DFT results

Crystal & Symmetry & Case & Functional & Remark & V/N [A^3/atom] & observed \\
\hline
Sc4FeCo & P4/mmm & - & BEEF-vdW & - & 18.9 & - \\
SrAsH & R3m & -0.75% biaxial strain in the (0001) plane & vdW-DF-cx & - & 21.6 & - \\
A15 V3Ge & Pm-3n & - & r2SCAN & - & 13.3 & volume 13.61 Å³/atom (diffraction) \\
In3S4 & Cmmm & -2% uniaxial strain along [010] & PBEsol & - & 22.1 & unstrained In3S4 (Fd-3m): volume 22.02 Å³/atom (diffraction) \\
Y3CoTe & P21/m & - & HSE12s & - & 26.2 & - \\
BaHgZn2 & R3m & - & vdW-DF-cx & - & 25.4 & - \\
ZrTi2S & Cmcm & - & BEEF-vdW & - & 16.5 & - \\
Ru4NiCu5 & P3m1 & - & PBEsol & - & 12.3 & - \\
Cs2PuCl6 & P-3m1 & - & HSE06 & - & 34.4 & volume 32.26 Å³/atom (diffraction) \\
TaTi5 & P6/mmm & - & PBEsol & - & 16.7 & - \\
Si4Ge3Sn & Amm2 & - & optB88-vdW & - & 23.6 & - \\
Li2Ba2BiSb & Imma & - & PBEsol & - & 30.6 & - \\
Hf3Ti2Se9Te & P3m1 & at 3 GPa & rev-vdW-DF2 & - & 22.4 & - \\
In3Ga4PAs6 & R3m & - & PET-OMat-S (machine-learned potential) & - & 25.9 & - \\
C2H2BClF3N & P-1 & at 0.5 GPa & rVV10 & - & 11.8 & C2H2BClF3N (P-1) at ambient pressure: volume 12.98 Å³/atom (173 K, diffraction) \\
Nb4Pd3PtSi8 & I-42m & - & r2SCAN & - & 15.1 & - \\
YTiZrIr2 & I-4m2 & - & HSE06 & - & 20.5 & - \\
Ta2W4Mo & R-3m & - & PBEsol & - & 16.1 & - \\
CdZn3S3Se & Pmm2 & - & PET-OMAD-S (machine-learned potential) & - & 21.3 & - \\
lithium oxide & Pnma & at 8 GPa & r2SCAN & - & 7.0 & Li2O (Fm-3m) at ambient pressure: volume 8.23 Å³/atom (diffraction) \\
chromium(II) oxide & P42/mmc & - & LDA & - & 10.0 & - \\
Mn6CoAl & P4/mmm & - & PBEsol & doubtful & 11.1 & - \\
Sc4RhCu2In & R-3m & at 8 GPa & PET-OMat-S (machine-learned potential) & - & 17.2 & - \\
Co4Al3Ni3 & P3m1 & - & r2SCAN & - & 11.7 & - \\